Relaxed structures from a DFT study of Co on Si's site in SiC (F-43m); neutral

They can include metastable forms, forms that only their symmetry keeps from distorting, and reference structures, such as a clean host or a free molecule. Many lattices were held, and may come from another functional.

A supercell with the defect (32 C, 1 Co and 31 Si atoms, net moment 1 μB), relaxed in r2SCAN:
64
Lattice="0 8.7081 0 -8.7081 0 0 0 0 8.7081" pbc="T T T"
Si -4.354 0 0
Co 0 0 0
Si -2.184 2.175 0.011
Si -4.354 4.354 0
Si 0 4.354 0
Si -6.525 6.533 0.011
C -7.58 1.103 1.103
C -3.276 1.092 1.092
C -5.441 3.27 1.09
C -1.09 3.266 1.088
C -7.619 5.442 1.088
C -3.267 5.438 1.09
C -5.433 7.616 1.092
C -1.128 7.606 1.102
Si -2.184 0.011 2.175
Si -4.359 2.179 2.179
Si -0.008 2.17 2.17
Si -6.532 4.353 2.176
Si -2.176 4.355 2.176
Si -8.701 6.538 2.17
Si -4.35 6.529 2.179
Si -6.525 8.697 2.175
C -5.441 1.089 3.27
C -1.09 1.088 3.266
C -7.62 3.264 3.264
C -3.265 3.266 3.266
C -5.443 5.442 3.266
C -1.089 5.444 3.264
C -7.618 7.62 3.266
C -3.267 7.619 3.27
Si -4.354 0 4.354
Si 0 0 4.354
Si -6.532 2.176 4.353
Si -2.176 2.176 4.355
Si -4.354 4.354 4.354
Si 0 4.354 4.354
Si -6.532 6.532 4.355
Si -2.176 6.532 4.353
C -7.619 1.088 5.442
C -3.267 1.089 5.438
C -5.443 3.266 5.442
C -1.089 3.264 5.444
C -7.62 5.444 5.444
C -3.265 5.442 5.442
C -5.441 7.619 5.438
C -1.09 7.62 5.442
Si -6.525 0.011 6.533
Si -8.701 2.17 6.538
Si -4.35 2.179 6.529
Si -6.532 4.355 6.532
Si -2.176 4.353 6.532
Si -4.359 6.529 6.529
Si -0.008 6.538 6.539
Si -2.184 8.697 6.533
C -5.433 1.092 7.616
C -1.128 1.103 7.605
C -7.619 3.266 7.62
C -3.267 3.27 7.619
C -5.441 5.438 7.619
C -1.09 5.442 7.62
C -7.581 7.606 7.606
C -3.276 7.616 7.616
Si -6.525 2.175 8.697
Si -2.184 6.533 8.697

A supercell with the defect (108 C, 1 Co and 107 Si atoms, net moment 1 μB), relaxed in r2SCAN:
216
Lattice="0 13.0622 0 -13.0622 0 0 0 0 13.0622" pbc="T T T"
Si -6.53 2.177 -0.001
Si -2.17 2.171 0.015
Si -4.352 4.353 0.003
Si -10.885 6.533 -0.001
Si -6.532 6.531 0.001
Si -2.177 6.532 0
Si -8.71 8.71 0.003
Si -4.359 8.704 0.002
Si -0.001 8.71 0.001
Si -10.892 10.892 0.015
Si -6.531 10.885 0
Si -2.182 10.88 0.01
Co -0.02 13.043 0.02
Si -4.352 13.061 0.001
C -11.951 1.111 1.075
C -7.619 1.088 1.088
C -3.266 1.085 1.093
C -9.792 3.27 1.083
C -5.442 3.265 1.089
C -1.09 3.27 1.09
C -11.974 5.443 1.088
C -7.619 5.443 1.088
C -3.266 5.443 1.089
C -9.797 7.62 1.089
C -5.446 7.616 1.089
C -1.09 7.62 1.09
C -11.977 9.796 1.093
C -7.619 9.796 1.089
C -3.278 9.785 1.091
C -1.134 11.928 1.134
C -9.792 11.973 1.09
C -5.443 11.973 1.09
Si -6.531 0 2.177
Si -8.71 2.178 2.172
Si -4.354 2.175 2.178
Si -0.015 2.171 2.17
Si -10.884 4.353 2.172
Si -6.532 4.354 2.176
Si -2.178 4.357 2.178
Si -8.708 6.531 2.176
Si -4.356 6.53 2.178
Si 0 6.532 2.177
Si -10.887 8.708 2.178
Si -6.532 8.706 2.178
Si -2.18 8.706 2.18
Si -8.706 10.884 2.178
Si -4.356 10.882 2.18
Si -0.01 10.88 2.182
Si -10.892 13.047 2.17
Si -2.182 13.052 2.182
C -9.801 1.088 3.26
C -5.444 1.088 3.267
C -1.093 1.085 3.266
C -11.974 3.261 3.26
C -7.621 3.264 3.264
C -3.266 3.265 3.266
C -9.798 5.441 3.264
C -5.444 5.441 3.266
C -1.089 5.443 3.266
C -11.974 7.618 3.267
C -7.621 7.618 3.266
C -3.268 7.616 3.268
C -9.797 9.797 3.266
C -5.446 9.794 3.268
C -1.091 9.785 3.277
C -11.977 11.969 3.266
C -7.619 11.973 3.266
C -3.277 11.971 3.277
Si -10.887 2.175 4.351
Si -6.531 2.177 4.353
Si -2.178 2.175 4.354
Si -8.708 4.354 4.352
Si -4.354 4.353 4.354
Si -0.003 4.353 4.352
Si -10.885 6.531 4.353
Si -6.532 6.53 4.354
Si -2.178 6.53 4.356
Si -8.709 8.708 4.354
Si -4.356 8.707 4.356
Si -0.002 8.704 4.359
Si -10.887 10.884 4.354
Si -6.532 10.884 4.356
Si -2.18 10.882 4.356
Si -8.71 13.06 4.352
Si -4.359 13.06 4.359
Si -0.001 13.061 4.352
C -11.975 1.088 5.441
C -7.621 1.089 5.44
C -3.267 1.088 5.444
C -9.797 3.265 5.439
C -5.443 3.265 5.443
C -1.089 3.265 5.442
C -11.973 5.442 5.44
C -7.62 5.442 5.442
C -3.266 5.441 5.444
C -9.798 7.62 5.443
C -5.444 7.618 5.444
C -1.089 7.616 5.446
C -11.974 9.795 5.444
C -7.621 9.796 5.444
C -3.268 9.794 5.446
C -9.798 11.973 5.442
C -5.446 11.973 5.446
C -1.09 11.973 5.443
Si -10.885 0.001 6.53
Si -6.532 -0.001 6.532
Si -2.177 0 6.531
Si -8.707 2.178 6.528
Si -4.353 2.177 6.531
Si 0.001 2.177 6.53
Si -10.884 4.355 6.528
Si -6.53 4.354 6.53
Si -2.176 4.354 6.532
Si -8.708 6.532 6.53
Si -4.354 6.53 6.532
Si -0.001 6.531 6.532
Si -10.885 8.71 6.531
Si -6.532 8.708 6.532
Si -2.178 8.706 6.532
Si -8.708 10.886 6.532
Si -4.356 10.884 6.532
Si 0 10.885 6.531
C -9.794 1.09 7.616
C -5.44 1.089 7.621
C -1.088 1.088 7.619
C -11.972 3.268 7.616
C -7.618 3.266 7.618
C -3.264 3.264 7.621
C -9.796 5.444 7.618
C -5.442 5.442 7.62
C -1.088 5.443 7.619
C -11.973 7.622 7.621
C -7.62 7.62 7.62
C -3.266 7.618 7.621
C -9.798 9.798 7.621
C -5.444 9.796 7.621
C -1.089 9.796 7.619
C -11.974 11.975 7.619
C -7.619 11.974 7.619
C -3.266 11.973 7.619
Si -13.06 0.003 8.707
Si -8.704 0.003 8.704
Si -10.88 2.182 8.701
Si -6.528 2.178 8.707
Si -2.172 2.178 8.71
Si -13.059 4.358 8.704
Si -8.706 4.357 8.706
Si -4.352 4.354 8.708
Si -10.884 6.534 8.707
Si -6.53 6.532 8.708
Si -2.176 6.531 8.708
Si -8.708 8.71 8.708
Si -4.354 8.708 8.709
Si -0.003 8.71 8.71
Si -10.884 10.891 8.71
Si -6.532 10.886 8.708
Si -2.178 10.884 8.706
Si -4.352 13.06 8.71
C -11.967 1.095 9.786
C -7.616 1.09 9.794
C -3.26 1.088 9.801
C -9.793 3.269 9.793
C -5.439 3.265 9.797
C -1.083 3.27 9.792
C -11.972 5.447 9.794
C -7.618 5.444 9.796
C -3.264 5.441 9.798
C -9.797 7.623 9.797
C -5.443 7.62 9.798
C -1.089 7.62 9.797
C -11.974 9.802 9.801
C -7.621 9.798 9.798
C -3.266 9.797 9.797
C -9.792 11.979 9.792
C -5.442 11.973 9.797
C -1.09 11.973 9.792
Si -10.879 0.019 10.879
Si -6.53 0.001 10.885
Si -13.043 2.183 10.879
Si -8.701 2.182 10.88
Si -4.351 2.175 10.887
Si -10.88 4.361 10.88
Si -6.528 4.355 10.884
Si -2.172 4.353 10.884
Si -8.707 6.534 10.884
Si -4.353 6.531 10.885
Si 0.001 6.533 10.885
Si -10.887 8.711 10.887
Si -6.531 8.71 10.885
Si -2.178 8.708 10.887
Si -8.71 10.891 10.884
Si -4.354 10.884 10.887
Si -0.015 10.892 10.892
Si -2.17 13.047 10.892
C -9.786 1.095 11.967
C -5.441 1.088 11.975
C -1.075 1.111 11.951
C -11.967 3.276 11.967
C -7.616 3.268 11.972
C -3.26 3.261 11.974
C -9.794 5.447 11.972
C -5.44 5.442 11.973
C -1.088 5.443 11.974
C -11.975 7.621 11.975
C -7.621 7.622 11.973
C -3.267 7.618 11.974
C -9.801 9.802 11.974
C -5.444 9.795 11.974
C -1.093 9.796 11.977
C -11.951 11.987 11.951
C -7.619 11.975 11.974
C -3.266 11.969 11.977
Si -10.879 2.183 13.043
Si -8.707 0.003 13.06
Si -13.06 4.355 13.06
Si -8.704 4.358 13.059

A supercell with the defect (32 C, 1 Co and 31 Si atoms, net moment 1 μB), relaxed in HSE06:
64
Lattice="0 8.6873 0 -8.6873 0 0 0 0 8.6873" pbc="T T T"
Si -2.167 2.169 0.018
Si -4.342 4.345 0.007
Si -6.518 6.52 0.018
Si -2.173 6.514 0.017
Co -0.014 8.674 0.014
C -7.568 1.119 1.084
C -3.259 1.081 1.091
C -5.428 3.26 1.085
C -1.089 3.263 1.089
C -7.607 5.428 1.091
C -3.269 5.419 1.089
C -1.138 7.549 1.138
C -5.425 7.598 1.089
Si -4.343 2.173 2.167
Si -0.018 2.169 2.167
Si -6.515 4.345 2.167
Si -2.175 4.348 2.175
Si -4.34 6.512 2.175
Si -0.017 6.514 2.173
Si -6.518 8.669 2.167
Si -2.173 8.67 2.173
C -5.431 1.087 3.256
C -1.091 1.081 3.259
C -7.601 3.257 3.256
C -3.26 3.255 3.26
C -5.433 5.428 3.26
C -1.089 5.419 3.269
C -7.607 7.596 3.259
C -3.269 7.598 3.269
Si -8.685 0.002 4.34
Si -6.513 2.175 4.338
Si -2.167 2.173 4.343
Si -4.342 4.345 4.342
Si -0.007 4.345 4.342
Si -6.515 6.52 4.343
Si -2.175 6.512 4.34
Si -4.342 8.68 4.342
C -7.597 1.09 5.421
C -3.256 1.087 5.431
C -5.429 3.258 5.429
C -1.085 3.26 5.428
C -7.601 5.432 5.431
C -3.26 5.428 5.433
C -5.428 7.603 5.428
C -1.089 7.598 5.425
Si -6.503 0.017 6.503
Si -8.67 2.184 6.503
Si -4.338 2.175 6.513
Si -6.513 4.35 6.513
Si -2.167 4.345 6.515
Si -4.343 6.52 6.515
Si -0.018 6.52 6.518
Si -2.167 8.669 6.518
C -5.421 1.09 7.597
C -1.084 1.119 7.568
C -7.597 3.266 7.597
C -3.256 3.257 7.601
C -5.431 5.432 7.601
C -1.091 5.428 7.607
C -7.568 7.603 7.568
C -3.259 7.596 7.607
Si -4.34 0.002 8.685
Si -6.503 2.184 8.67
Si -8.685 4.348 8.685

A supercell with the defect (32 C, 1 Co and 31 Si atoms, net moment 1 μB), relaxed in PBEsol:
64
Lattice="0 8.7165 0 -8.7165 0 0 0 0 8.7165" pbc="T T T"
Si -2.171 2.172 0.018
Si -4.357 4.36 0.009
Si -6.545 6.546 0.018
Si -2.178 6.539 0.006
Co -0.015 8.701 0.015
C -7.615 1.102 1.07
C -3.272 1.085 1.095
C -5.448 3.268 1.088
C -1.092 3.273 1.092
C -7.632 5.445 1.095
C -3.274 5.442 1.091
C -5.443 7.624 1.092
C -1.121 7.595 1.121
Si -4.359 2.181 2.174
Si -0.018 2.172 2.171
Si -6.536 4.358 2.174
Si -2.181 4.364 2.181
Si -4.353 6.536 2.181
Si -0.006 6.539 2.178
Si -6.545 8.698 2.171
Si -2.178 8.71 2.178
C -5.45 1.09 3.265
C -1.095 1.085 3.272
C -7.626 3.266 3.265
C -3.27 3.267 3.27
C -5.45 5.447 3.27
C -1.091 5.442 3.274
C -7.632 7.622 3.272
C -3.274 7.625 3.274
Si -8.715 0.002 4.356
Si -6.535 2.181 4.353
Si -2.174 2.181 4.359
Si -4.357 4.36 4.357
Si -0.009 4.36 4.357
Si -6.536 6.543 4.359
Si -2.181 6.536 4.353
Si -4.357 8.708 4.357
C -7.624 1.093 5.44
C -5.447 3.269 5.447
C -1.088 3.268 5.448
C -3.27 5.447 5.45
C -5.448 7.629 5.448
C -1.092 7.624 5.443
C -3.265 1.09 5.45
C -7.626 5.451 5.45
Si -6.533 0.018 6.533
Si -8.699 2.184 6.533
Si -4.353 2.181 6.535
Si -6.535 4.364 6.535
Si -2.174 4.358 6.536
Si -4.359 6.543 6.536
Si -0.018 6.546 6.545
Si -2.171 8.698 6.545
C -5.44 1.093 7.624
C -1.07 1.102 7.615
C -7.624 3.277 7.624
C -3.265 3.266 7.626
C -1.095 5.445 7.632
C -5.45 5.451 7.626
C -7.615 7.647 7.615
C -3.272 7.622 7.632
Si -4.356 0.002 8.715
Si -6.533 2.184 8.699
Si -8.715 4.361 8.715
